DFT results

| compound | symmetry | system | method | remark | result | measured |
|---|---|---|---|---|---|---|
| YCr2Si2 | I4/mmm | +2% biaxial strain in the (001) plane | r2SCAN | - | average DOS within approximately ±0.2 eV of the Fermi level 0.426 states/eV per atom; highest spin magnetic moment among all atomic sites 2.667 Bohr magnetons | - |
| Mn5Tl2Al | I4/mmm | - | PBEsol | not the ground state | average DOS within approximately ±0.2 eV of the Fermi level 0.821 states/eV per atom; spin polarisation in the vicinity of the Fermi level 1.04 %; Hill-averaged shear modulus GH 51.72 GPa; VRH-averaged elastic modulus E 135.3 GPa; elastic stiffness constant C11 188.4 GPa; elastic stiffness constant C12 100.7 GPa | - |
| PdPt2NiGe2 | P3m1 | -1.5% uniaxial strain along [1-100] | r2SCAN | - | average DOS within approximately ±0.2 eV of the Fermi level 0.349 states/eV per atom; E_strained − E_unstrained 1.300 meV atom⁻¹; longitudinal stress in uniaxial tension (+) or compression (−) -2.071 GPa | - |
| UAuSb2 | P4/nmm | - | LDA | not the ground state | average DOS within approximately ±0.2 eV of the Fermi level 2.193 states/eV per atom; spin polarisation in the vicinity of the Fermi level 76.14 %; highest spin magnetic moment among all atomic sites 1.965 Bohr magnetons | - |
| ordered AuCd0.5Zn0.5 | P4/mmm | - | LDA | - | average DOS within approximately ±0.2 eV of the Fermi level 0.248 states/eV per atom; ⟨vF⟩ 11.59 10⁵ m/s | - |
| Sc2Au4Cd3 | P-3m1 | - | PBEsol | - | average DOS within approximately ±0.2 eV of the Fermi level 0.506 states/eV per atom | - |
| Ir6Pt | C2/m | - | HSE06 | - | average DOS within approximately ±0.2 eV of the Fermi level 0.678 states/eV per atom; Hill-averaged shear modulus GH 227.7 GPa; VRH-averaged elastic modulus E 569.1 GPa; Poisson's ratio νH in the Hill approximation 0.250; polycrystalline longitudinal elastic wave velocity vl 5.492 km s⁻¹; transverse acoustic velocity vT in polycrystalline form 3.172 km s⁻¹ | - |
| RuNi5Cu2 | P-6m2 | - | SOGGA | - | average DOS within approximately ±0.2 eV of the Fermi level 1.633 states/eV per atom; spin polarisation in the vicinity of the Fermi level -62.94 %; highest spin magnetic moment among all atomic sites 0.645 Bohr magnetons | - |
| PtNb2S4Se2 | C2/m | +1.2% equibiaxial strain in (010) | HSE06+D3(BJ) | - | average DOS within approximately ±0.2 eV of the Fermi level 0.138 states/eV per atom | - |
| Ir3Co4 | R3m | - | HSE06 | - | average DOS within approximately ±0.2 eV of the Fermi level 0.474 states/eV per atom; spin polarisation in the vicinity of the Fermi level -26.73 %; highest spin magnetic moment among all atomic sites 2.184 Bohr magnetons | - |
| GeSi7C2 | Cm | - | rVV10 | - | average DOS within approximately ±0.2 eV of the Fermi level 0.035 states/eV per atom | - |
| Fe3Al2 | Fdd2 | (010)-plane biaxial strain: -2.4%, cell clamped out of plane | r2SCAN | doubtful: the average over energy may be far from the value at the Fermi level itself, and can even change the other way | average DOS within approximately ±0.2 eV of the Fermi level 0.516 states/eV per atom | - |
| Pt2Te3 | R-3m | - | LDA | - | average DOS within approximately ±0.2 eV of the Fermi level 0.295 states/eV per atom | - |
| NiAgCu2In2 | P3m1 | - | BLYP | - | average DOS within approximately ±0.2 eV of the Fermi level 0.322 states/eV per atom | - |
| Mn3Si | Fm-3m | -1% uniaxial strain along [111] | v2-sregTM | - | average DOS within approximately ±0.2 eV of the Fermi level 0.570 states/eV per atom; ⟨vF⟩ 2.406 10⁵ m/s; spin polarisation in the vicinity of the Fermi level -55.50 %; highest spin magnetic moment among all atomic sites 1.470 Bohr magnetons | unstrained Mn3Si (DO3, Fm-3m): ordered moment 1.72 μB (for Mn, B site) |
| 1T-SiTe2 | - | - | r2SCAN+D4 | - | average DOS within approximately ±0.2 eV of the Fermi level 0.402 states/eV per atom; ⟨vF⟩ 5.176 10⁵ m/s | - |
| BaPbAu2As2 | P-3m1 | -0.8% biaxial strain in the (11-20) plane | LDA | - | average DOS within approximately ±0.2 eV of the Fermi level 0.158 states/eV per atom | - |
| Ti2InN | R3m | - | MS2 | - | average DOS within approximately ±0.2 eV of the Fermi level 0.555 states/eV per atom; ⟨vF⟩ 2.845 10⁵ m/s | - |
| Mg3La4Sn | R-3m | with the lattice vectors of Mg3Y4Sn | N12-SX | - | average DOS within approximately ±0.2 eV of the Fermi level 0.610 states/eV per atom | - |
| Hf3TaBi2As2 | P3m1 | - | MS0 | - | average DOS within approximately ±0.2 eV of the Fermi level 0.350 states/eV per atom | - |
| CoPd | Pmma | -1.5% equibiaxial strain in (001) | PBEsol | - | average DOS within approximately ±0.2 eV of the Fermi level 1.044 states/eV per atom; ⟨vF⟩ 2.815 10⁵ m/s; spin polarisation in the vicinity of the Fermi level -74.90 %; highest spin magnetic moment among all atomic sites 1.883 Bohr magnetons; M_orb for the most magnetic atomic species 0.085 Bohr magnetons; E_strained − E_unstrained 6.615 meV atom⁻¹ | unstrained Co0.5Pd0.5 (alloy, Fm-3m): ordered moment 1.97 μB (for Co, magnetic diffuse neutron scattering) |
| Hf2CAs | P6_3/mmc | +2% equibiaxial strain in (0001) | SCAN | - | average DOS within approximately ±0.2 eV of the Fermi level 0.414 states/eV per atom | - |
| PtS2F2 | C2/m | - | r2SCAN-L | - | average DOS within approximately ±0.2 eV of the Fermi level 0.454 states/eV per atom | - |
| Ba2Mg4GaSn3 | P-4m2 | +1.5% axial strain in the [001] direction | v2-sregTM | - | average DOS within approximately ±0.2 eV of the Fermi level 0.367 states/eV per atom | - |